Crystal	Space group	Case	Theory	V$_{RPBE}$ [Å³ per atom]	ΔE$_{f}$ (RPBE) [eV atom⁻¹]	observed
hexagonal YAuSn	P6$_{3}$mc, hexagonal	compare: structure	RPBE	24.59	-0.806	volume = 22.87 Å³/atom (diffraction)